Calculated properties

Al1 Cu1 Te2 (I4̄2d, no. 122)
functional: r2SCAN+rVV10
remark: without LO-TO splitting
highest optical phonon frequency at Γ: 323 cm^-1

B1 F5 Li2 (I4₁/amd, no. 141)
functional: DFT (r2SCAN)
remark: without LO-TO splitting
highest optical phonon frequency at Γ: 1106 cm^-1

O3 W1 (R3c, no. 161)
functional: r2SCAN+rVV10
remark: without LO-TO splitting
highest optical phonon frequency at Γ: 1064 cm^-1

B1 Be1 F5 (P2₁, no. 4)
functional: r2SCAN+rVV10
remark: without LO-TO splitting
highest optical phonon frequency at Γ: 1331 cm^-1

Cl1 La1 O3 (Pcca, no. 54)
functional: r2SCAN+rVV10
remark: without LO-TO splitting
highest optical phonon frequency at Γ: 847 cm^-1

cadmium thiogallate (CdGa₂S₄)
functional: r2SCAN+rVV10
remark: without LO-TO splitting
highest optical phonon frequency at Γ: 370 cm^-1
measured: highest zone-centre phonon = 367 cm⁻¹ (infrared reflectivity)

Al2 Be3 F14 Na2 (P2₁/m, no. 11)
functional: r2SCAN+rVV10
remark: without LO-TO splitting
highest optical phonon frequency at Γ: 947 cm^-1

F1 I1 Sr1 (Pnma, no. 62)
functional: DFT (r2SCAN)
remark: without LO-TO splitting
highest optical phonon frequency at Γ: 328 cm^-1